Compound  Space group  Case  lab value  Theory  Volume [Å³ per atom]
AuTlCl4  C2/m  -  AuTlCl4 (C2/c): volume 28.26 Å³/atom (diffraction)  r²SCAN+rVV10  28.5
GeI3  R-3  -1.5% biaxial strain in the (10-10) plane  -  rev-vdW-DF2  41.4
Sn₅STe₄  R3̄m, no. 166  at 4 GPa  -  r²SCAN  28.4
C₄H₁₂F₄O₂Se₂Sn₂  P1̄, no. 2  -2.4% uniaxial strain along [100]  -  r²SCAN+D3(BJ)  11.7